Experiment gives WAl12 (Im-3) a = 7.58 Å (WAl12 type). r²SCAN gives WAl12 in Im-3 a lattice constant a of 7.538 Å. PBEsol gives Mn substituting for Cu in Rh2CuAl in Fm-3m (1 in 8) a density of states within about 0.4 eV of the Fermi level of 0.846 states/eV per atom, a spin polarisation near the Fermi level of 6.51 %, a net spin moment of the cell of 3.89 μB and a largest spin moment on one atom of 3.123 μB. r²SCAN gives Pb6S5Te in C2/m (remark: doubtful) a hole mass (harmonic mean over directions) of 0.148 m_e. HSE06 gives Sr8AuP5 in I-4 a calculated widest gap near the Fermi level of 1.653 eV and a calculated gap between filled and empty levels of 1.653 eV. r2SCAN+rVV10 gives Cd substituting for In in a sheet of InGaSeTe (1-in-9 replacement) (remark: doubtful) a substitution energy of 0.64 eV. HISS gives Sr substituting for Y in YAg2Si2 in I4/mmm (1-in-5 replacement) a density of states within about 0.4 eV of the Fermi level of 0.187 states/eV per atom. PBEsol predicts that H substituting for O (5-fold site) in lanthanum ferrite in Pnma (1-in-24 replacement) has a density of states within about 0.4 eV of the Fermi level of 0.512 states/eV per atom, a spin polarisation near the Fermi level of -66.70 %, a net spin moment of the cell of 22.4 μB and a largest spin moment on one atom of 2.765 μB. r2SCAN+rVV10 gives the (110) La4PdAg3 surface in P4/mmm (5.3 Å thick) a work function of 2.78 eV. PBEsol gives La substituting for Y (14-fold site) in Y5Pd4In in P4/mmm (1-in-20 replacement) a substitution energy of 0.37 eV. TM gives InGaSTe in R3m a mean electron effective mass of 0.14 m_e. HSE06 gives Ga substituting for Sn (site 1 of 2) in AuAg12Sn3 in Amm2 (1-in-6 replacement) a density of states within about 0.4 eV of the Fermi level of 0.256 states/eV per atom. r²SCAN gives S substituting for N (site 1 of 3) in SrMg2CrN4 in Pmn21 (1 in 16) a calculated gap between filled and empty levels of 0.491 eV. HSE06 gives Hf2Ni2GaBi in I-42d a calculated smallest direct gap of 0.436 eV and a hole mass (harmonic mean over directions) of 0.526 m_e. r²SCAN predicts that RuNi2Cu in Cm has a lattice constant a of 4.440 Å, a lattice constant b of 2.563 Å and a lattice constant c of 8.400 Å. As measured, bulk Sc5Si3 (P63/mcm) has a band gap of 0 eV (metallic, no gap). HSE06 predicts that the (101) surface of Sc5Si3 in I4/mcm (9.5 Å film) has a calculated band gap of 0.00 eV. LDA predicts that Ca2NiWO6 in P21/c has a calculated widest gap near the Fermi level of 0.536 eV and a calculated gap between filled and empty levels of 0.536 eV. BEEF-vdW gives a (110) film of ScHfZn2 (thickness of about 9 Å, with substitution of the outermost Hf by Y) a calculated band gap of 0.00 eV. LDA gives Se substituting for S (next to 1 Ge) in Ag2GeS3 in Cmc21 (1 in 24) (remark: doubtful: it includes the strain energy of another functional's geometry) a substitution energy of 0.40 eV. evGW@r2SCAN gives Ga substituting for Sn (site 2 of 2) in MgGeSn2O6 in R3 (1-in-8 replacement) (remark: doubtful) a calculated widest gap near the Fermi level of 2.142 eV. r²SCAN predicts that ZrMo3C2N2 in C2/m has a density of states within about 0.4 eV of the Fermi level of 0.283 states/eV per atom. HSE06 predicts that Re substituting for Ti in antiferrodistortive strontium titanate (1-in-8 replacement) has a calculated gap between filled and empty levels of 1.434 eV, a net spin moment of the cell of 3 μB and a largest spin moment on one atom of 1.564 μB. r²SCAN predicts that the (100) In4GaAs5 surface in I-4 (14.2 Å thick) has an ionization energy of 4.80 eV. rVV10 predicts that a sheet of Hf2Zr2S5Te3 in Pm (2-layer) has a density of states within about 0.2 eV of the Fermi level of 0.117 states/eV per atom. r²SCAN gives the (10-11) surface of Rb2Sb2Al2O7 in P-3m1 (12.7 Å film) a calculated smallest direct gap of 2.471 eV. PET-OMat-S (machine-learned potential) gives the (100) Hf4NbC5 surface in I4/m (3.6 Å thick) a surface energy of 2.47 J/m2. When CsAgCl2 (Cmcm) is measured, the optical gap is 4.38 eV (powder, indirect, microcrystals grown with NaCl additive (Na/Ag = 0.5), Tauc plot). MGGAC gives CsAgCl2 in P4/nmm a calculated band gap of 3.17 eV. As measured, MoP2 (orthorhombic Cmc21) has a band gap of 0 eV (metallic, no gap). TASK gives molybdenum diphosphide in P2_1 a calculated band gap of 0.00 eV. r2SCAN+D3(BJ)-ATM gives the (001) SrYO surface in C2/m (7.8 Å thick) a density of states within about 0.2 eV of the Fermi level of 0.743 states/eV per atom. r²SCAN gives a neutral Ca-on-Pt antisite defect in Ca3Pt2Ga9 in C2/m (28-atom supercell, elemental reference states) a formation energy of 1.96 eV. r²SCAN gives a neutral vacant Al site (site 3 of 8) in Al8PAs5Sb2 in Cm (32-site supercell) a mean outward shift of the defect site's first shell of neighbours of 0.037 Å and a largest shift of a host atom of 0.203 Å. AM05 gives HfAg3S4 in P-43m a density of states within about 0.4 eV of the Fermi level of 0.699 states/eV per atom. r²SCAN predicts that the (10-10) PdSn surface in P6_3/mmc (10.6 Å thick) has a density of states within about 0.2 eV of the Fermi level of 0.475 states/eV per atom.